Calculated properties

- LiLa(CN2)2 (I4/mcm): r2SCAN meta-GGA electronic permittivity 4.14, lowest optical vibration at Γ 97 cm⁻¹, highest vibration at Γ, with the longitudinal shift 2229 cm⁻¹
- Be2(SO4)F2 (C2): r2SCAN meta-GGA electronic permittivity 2.24, lowest optical vibration at Γ 101 cm⁻¹, highest vibration at Γ, with the longitudinal shift 1291 cm⁻¹
- Cs2NaMoF6 (Fm-3m): PBE+U electronic permittivity 2.36, lowest optical vibration at Γ 68 cm⁻¹, highest vibration at Γ, with the longitudinal shift 475 cm⁻¹
- Th(SeO3)2 (C2/c): r2SCAN meta-GGA electronic permittivity 3.62
- AlPO4-34: r2SCAN meta-GGA electronic permittivity 1.69 [measured: AlPO4 (P3221): electronic permittivity 2.32 (in the basal plane, optical value quoted from Weber's handbook)]
- Ga(SO4)F (Cm): r2SCAN meta-GGA electronic permittivity 2.49
- Y3AlO6 (Cmc21): HSE06 hybrid DFT electronic permittivity 3.52, lowest optical vibration at Γ 101 cm⁻¹, highest vibration at Γ, with the longitudinal shift 804 cm⁻¹
- BaLa2Th2O8 (R-3m): r2SCAN meta-GGA electronic permittivity 4.36, lowest optical vibration at Γ 53 cm⁻¹, highest vibration at Γ, with the longitudinal shift 568 cm⁻¹
- NiVCl6 (R3): PBE+U+D3 electronic permittivity 4.59, lowest optical vibration at Γ 84 cm⁻¹, highest vibration at Γ, with the longitudinal shift 380 cm⁻¹
- As2SeS2 (Cmc21): r2SCAN meta-GGA electronic permittivity 7.20
- Li6MgMoO6F2 (Fm-3m): r2SCAN meta-GGA electronic permittivity 3.58, lowest optical vibration at Γ 214 cm⁻¹, highest vibration at Γ, with the longitudinal shift 791 cm⁻¹
- spinel CdCr2S4: PBEsol+U electronic permittivity 9.35, lowest optical vibration at Γ 95 cm⁻¹, highest vibration at Γ, with the longitudinal shift 380 cm⁻¹ [measured: electronic permittivity 7.84 (spinel, 300 K)]